First-principles data

Ti₂WNbO₈ (Immm, #71); DFT (PBE); density of states within about 0.4 eV of the Fermi energy: 0.494 states/eV per atom
Bi₂Sb₂S₃Te₃ (R3m, #160), under biaxial strain of +3% in the (001) plane; PBE+D3(BJ); electron band mass: 0.18 m_e
NiHfSi₂ (Pmn2₁, #31); DFT (PBEsol); volume per atom: 13.8 Å³/atom
Sn₂GeSi (Pmm2, #25), under uniaxial strain of +1% in the [001] direction; DFT (PBE); volume per atom: 28.9 Å³/atom
2H-zinc monosulfide; PBE+D3; volume per atom: 19.5 Å³/atom [experimental value: volume = 19.81 Å³/atom (diffraction)]
MoZrN₂ (P-6m2, #187), under biaxial strain of +0.5% in the (0001) plane; vdW-DF-cx; density of states within about 0.2 eV of the Fermi energy: 0.417 states/eV per atom; mean Fermi velocity ⟨v_F⟩: 4.461 10⁵ m/s; E_strain: 1.191 meV/atom; mean in-plane stress (negative in compression): 2.677 GPa
Cu₂Ag₂PCl (P4mm, #99); DFT (PBEsol) (remark: doubtful: it includes the strain energy of another functional's geometry); ΔE_f: 0.05 eV atom⁻¹
Be₂MgN₂ (P-3m1, #164); HSE06@PBE; calculated min. direct gap: 6.505 eV
TiAl₂BaO₆ (P4/mmm, #123); DFT (PBEsol); volume per atom: 10.2 Å³/atom
MnFeAl2 (P4/mmm), -1.5% uniaxial strain along [100]; PET-OMat-S (machine-learned potential); volume per atom: 12.3 Å³/atom
Hf₅SiN₈ (R-3m, #166); DFT (PBE); electron band mass: 0.34 m_e
hexagonal tungsten mononitride (P-6m2, #187), under uniaxial strain of +1.5% in the [11-20] direction; DFT (PBE); lowest zone-centre optic mode frequency (negative when imaginary): 441.7 cm^-1
TaMo2ReS8 (Pmm2); PET-MAD-S 1.6+D3(BJ) (machine-learned potential) (remark: without LO-TO splitting); highest optical phonon frequency at Γ: 441 cm^-1
AlGaIn₂O₆ (P-6m2, #187), under biaxial strain of -1.5% in the (0001) plane; DFT (PBEsol); electron band mass: 0.24 m_e
GaAl₂BBi₄ (P3m1, #156); DFT (PBE); ΔE_f: 0.35 eV atom⁻¹
Ga₁₀Ni₂ScY (Pmmm, #47); MACE-MPA-0 (machine-learned potential) (remark: without LO-TO splitting); highest optical phonon frequency at Γ: 251 cm^-1
InAl₂AsBi₂ (Cm, #8); DFT (PBE); VRH shear modulus G: 22.43 GPa; Hill-averaged Young's modulus: 57.07 GPa; Hill-averaged Poisson ratio: 0.272; longitudinal wave speed c_L in a polycrystal: 3.519 km/s; v_t (polycrystal): 1.968 km/s; θ_D^el: 206.3 K
MnTiLa₂O₆ (Fm-3m, #225); MACE-MPA-0 (machine-learned potential); volume per atom: 12.8 Å³/atom
vacancy-ordered double perovskite rubidium hexachlorostannate(IV); r2SCAN meta-GGA; static dielectric constant κ: 6.4
Mg₃SeTe₂ (C2/m, #12); PET-MAD-S 1.6 (machine-learned potential); ΔE_f: -1.13 eV atom⁻¹
zinc silicon nitride (R3m, #160); WC; calculated min. direct gap: 0.786 eV
super-Cmcm indium monoantimonide, under uniaxial strain of -0.8% in the [001] direction; DFT (PBEsol); lattice parameter a: 6.022 Å; unit-cell parameter b: 6.256 Å; unit cell dimension c: 17.14 Å; density: 7.302 g/cm^3; mean nearest-neighbor separation: 2.996 Å; shortest Sb nearest-neighbour distance: 2.964 Å [experimental value: unstrained InSb (zincblende, F-43m): density = 5780 kg/m³, or 5.78 g/cm³ (298 K)]
Nb₃Mn₃YGe₆ (P6mm, #183), under biaxial strain of +1.6% in the (0001) plane; DFT (PBEsol); out-of-plane strain ε_⊥ for the (0001) orientation: -0.849 %
TaRu2Al (P4/mmm); SevenNet-l3i5 (machine-learned potential); volume per atom: 15.2 Å³/atom